Calculated properties

| Formula | Space group | System | Functional | Remark | Cell volume per atom [Å³/atom] | measured |
|---|---|---|---|---|---|---|
| HfAlC2 | P4/mmm | - | DFT (r2SCAN) | - | 11.4 | - |
| Al<sub>5</sub>N<sub>4</sub>As | Imm2 | - | DFT-PBEsol | - | 12.1 | - |
| Mg5NbO6 | C2/m | - | r²SCAN+D3(BJ)-ATM | - | 9.7 | - |
| SnPb<sub>5</sub>S<sub>5</sub>Se | P3m1 | - | DFT-PBEsol | - | 25.8 | - |
| ZrVI6 | P-31m | at 4 GPa | rVV10 | not the ground state | 31.9 | - |
| SnMgCs<sub>2</sub>Cl<sub>6</sub> | Fm-3m | - | PET-MAD-S 1.6 (machine-learned potential) | - | 30.1 | - |
| Hg<sub>2</sub>Cd<sub>3</sub>SeTe<sub>4</sub> | R3m | - | DFT (r2SCAN) | - | 34.0 | - |
| chalcopyrite ZnSiAs<sub>2</sub> | I-42d | at p = 3 GPa | hybrid DFT (HSE06) | - | 20.8 | - |
| Pt<sub>3</sub>TeSe<sub>5</sub> | P3m1 | - | BEEF-vdW | - | 23.6 | - |
| HfCaK<sub>2</sub>S<sub>4</sub> | P2/m | - | optB86b-vdW | - | 24.1 | - |
| FeNb<sub>5</sub> | P4/mmm | - | HISS | - | 17.2 | - |
| Cu<sub>10</sub>NiCo | C2/m | - | hybrid DFT (HSE06) | - | 11.9 | - |
| Mo3Rh2Pt | P-6m2 | - | DFT (LDA) | - | 14.3 | - |
| SiC | Amm2 | - | PET-OMat-S (machine-learned potential) | - | 11.0 | SiC (24-layer polytype, R3m): volume 10.37 Å³/atom (diffraction) |
| PtAgZn6 | P-6m2 | - | PET-OMAD-S (machine-learned potential) | - | 14.0 | - |
| Nb2Si | I4/mcm | - | SevenNet-l3i5 (machine-learned potential) | - | 16.5 | - |
| AlGaNAs | P3m1 | - | SevenNet-l3i5 (machine-learned potential) | - | 16.7 | - |
| rhombohedral GeSe | - | - | DFT (LDA) | - | 21.3 | GeSe (Pnma): volume 22.91 Å³/atom (diffraction) |
| zincblende SiGe | F-43m | - | hybrid DFT (HSE06) | - | 21.3 | - |
| InPt<sub>5</sub>Si | P4/mmm | - | DFT-PBEsol | - | 15.7 | - |
| PbAl2O4 | P6322 | - | B1WC | - | 13.9 | PbAl2O4 (P1): volume 14.14 Å³/atom (diffraction) |
| Ga2AlBP4 | Amm2 | - | MACE-MPA-0 (machine-learned potential) | - | 18.5 | - |
| SnInYSrO<sub>6</sub> | R3 | - | r²SCAN+D3(BJ)-ATM | - | 14.0 | - |
| CaAuZn3 | I4mm | - | DFT (r2SCAN) | - | 19.2 | - |